In experiments on Tm2S3 (Ia-3), a = 12.449 Å (θ, Mn2O3 type). According to vdW-DF3-opt2, Tm2S3 (thulium sesquisulfide) (Ia-3, #206) has a length of lattice vector a of 12.436 Å.
Experimentally, AgInO2 (R-3m) has a = 3.276, c = 18.875 Å (3-layer polytype, powder X-ray diffraction). At the BLYP level, delafossite AgInO2 (R-3m) shows a length of lattice vector a of 3.388 Å and a lattice parameter c of 19.278 Å.
In experiments on LiBaB9O15 (R-3c), a = 10.982, c = 17.067 Å (diffraction). At the LAK level, LiBaB9O15 (R-3c) shows a length of lattice vector a of 11.066 Å and a lattice parameter c of 16.954 Å.
Experiment gives Cr3Ir (Pm-3n) a = 4.681 Å (298 K, powder X-ray diffractometry). According to rev-vdW-DF2, A15 Cr3Ir has a length of lattice vector a of 4.635 Å.
In the lab, InSe (R3m) shows a = 4.015 Å (rhombohedral). According to LAK, gamma-InSe (R3m) has a length of lattice vector a of 4.139 Å and a lattice parameter c of 25.885 Å.
As measured, NbO2 (I41/a) has a = 13.66, c = 5.964 Å (diffraction). According to PBE+D3, distorted-rutile niobium dioxide (I4_1/a, #88) has a length of lattice vector a of 13.700 Å and a lattice parameter c of 6.018 Å.
Experimentally, WSe2 (P63/mmc) has a = 3.282, c = 12.96 Å (2H hexagonal, quoted from earlier work). According to HSE, 2H-tungsten diselenide has a length of lattice vector a of 3.284 Å and a lattice parameter c of 15.141 Å.
Experiment gives ZnSiN2 (Pna21) a = 5.246, b = 6.28, c = 5.022 Å (powder XRD, on the paper's own axes). According to HSE, orthorhombic ZnSiN2 (Pna21) has a length of lattice vector a of 5.239 Å, a length of lattice vector b of 6.264 Å and a lattice parameter c of 5.018 Å.